DFT results

At the PET-OMAD-S (machine-learned potential) level, the Ti₂NSb(101̄0) surface (space group P6₃/mmc) (13.9 Å film) shows a surface energy of 1.77 J/m2.
At the HSE level, Pd₇Ag (space group Fm3̄m) shows a density of states within about 0.4 eV of the Fermi level of 0.935 states/eV per atom.
According to RPA@r2SCAN, Mg₂CdHf₃N₆ (space group P31m) has an energy of mixing from MgHfN2 and CdHfN2 in the P3m1 structure of 3.027 meV/atom.
At the r²SCAN level, silver on the silicon site in ilmenite-type MgSiO₃ (1 in 8) shows a net spin moment of the cell of 1 μB and a largest spin moment on one atom of 0.385 μB.
At the MACE-MPA-0 (machine-learned potential) level, the neutral nitrogen vacancy (site 2 of 4) in HfTi₂N₃ (space group P1̄) (24-atom cell, from the pure elements) shows a defect formation energy of 2.77 eV.
According to HSE, Ti₂NbCu₁₂ (space group I4/m) (remark: doubtful: it includes the strain energy of another functional's geometry) has an energy of formation of 0.05 eV/atom.
According to r2SCAN+rVV10, the BaLaNO(112̄0) surface (space group R3m) (11.3 Å film) has a surface energy of 1.04 J/m2.
At the rVV10 level, a sheet of ZrSnS2Se2 (space group Pmn21) (1 layer) shows an electron affinity of 6.10 eV.
According to GGA-PBEsol, the trigonal Li₂ZrF₆(112̄0) surface (7.5 Å film) has an ionization energy of 7.69 eV.
According to SOGGA, the (11-20) surface of Ca4N2ClI (space group R-3m) (5.5 Å film) (remark: doubtful: it includes the strain energy of another functional's geometry) has a surface energy of 0.90 J/m2.
At the GGA-PBEsol level, bismuth on the cadmium site in monteponite (CdO) (1 in 16) shows a substitution energy of 0.33 eV.
At the r²SCAN level, Ag shows a calculated band gap of 0.00 eV. When it is measured, the band gap is 0 eV (a metal, no gap).
At the BEEF-vdW level, ZrPd₂Al₅ (space group I4/mmm) shows a density of states within about 0.2 eV of the Fermi level of 0.202 states/eV per atom.
At the HSE06+D3 level, Al₂Ga₄SeS₅ (space group Cm) shows a volume of 22.7 Å³/atom.
At the GGA-PBEsol level, a (010)-oriented film of TiPt₂ (about 8 Å thick, with Ni for the outermost Pt) shows a work function of 4.14 eV.
According to LDA, Sc₇Co₂S₂ (space group Imm2) (remark: doubtful: it includes the strain energy of another functional's geometry) has an energy of formation of -0.96 eV/atom.
At the GGA-PBEsol level, the neutral manganese vacancy in HfMn₂Pt₉ (space group P4/mmm) (24-atom cell) shows a density of states within about 0.4 eV of the Fermi level of 0.774 states/eV per atom, a spin polarisation near the Fermi level of 23.42 %, a net spin moment of the cell of 11.75 μB and a largest spin moment on one atom of 3.828 μB.
According to HSE, Mo2P3As (space group Cm) has a calculated band gap of 0.00 eV.
At the GGA-PBEsol level, the CaHgBr₂(112̄0) surface (space group R3̄m) (14.5 Å film) shows a mean distance to the nearest neighbour of 2.908 Å, a distance between the film's outermost nuclei of 12.79 Å and a shortest distance between two atoms of 2.721 Å.
At the r²SCAN level, the RhPt₃(100) surface (space group I4/mmm) (3.9 Å film) shows a mean distance to the nearest neighbour of 2.643 Å, a distance between the film's outermost nuclei of 1.886 Å and a shortest distance between two atoms of 2.635 Å.
At the PET-OMat-S (machine-learned potential) level, Ti₂VC (space group P6₃/mmc) shows a volume of 13.4 Å³/atom.
According to HSE, sulfur on the selenium site in a sheet of TeSe₂ (1 in 24) has a calculated widest gap near the Fermi level of 2.130 eV and a calculated gap between filled and empty levels of 2.130 eV.
According to MS0, CrSb₃S₈ (space group R3̄m) (remark: doubtful: it includes the strain energy of another functional's geometry) has an energy of formation of -0.31 eV/atom.
According to LDA, the In₂AlPAs₂(100) surface (space group I4̄m2) (6.2 Å film) has an electron affinity of 4.81 eV.
At the r²SCAN level, the Sc₂Ni₃Si(101̄0) surface (space group P6₃/mmc) (4.3 Å film) shows a surface energy of 1.89 J/m2.
According to HSE, the CaAs₂(010) surface (space group Pnma) (7.6 Å film) has an electron affinity of 2.84 eV.
At the HSEsol level, Pd₂AgAuSb₈ (space group I4/mmm) shows a density of states within about 0.4 eV of the Fermi level of 0.340 states/eV per atom.
At the HISS level, the CaScNi₂Al₄(010) surface (space group Amm2) (8.0 Å film) shows a density of states within about 0.2 eV of the Fermi level of 0.464 states/eV per atom.
According to PET-OMat-S (machine-learned potential), calcium on the barium site in BaOsF₆ (space group R3̄m) (1 in 4) has a substitution energy of 1.22 eV.
At the GGA-PBEsol level, ruthenium on the palladium site in L12 FePd₃ (1 in 24) shows a substitution energy of 0.97 eV.
According to GGA-PBEsol, molybdenum on the vanadium site in ZrVRh₆ (space group P4/mmm) (1 in 4) has a density of states within about 0.4 eV of the Fermi level of 0.726 states/eV per atom.
According to GGA-PBEsol, antimony on the tellurium site in Zn₄S₃Te (space group Amm2) (1 in 4) (remark: doubtful) has a net spin moment of the cell of 0.259 μB and a largest spin moment on one atom of 0.050 μB.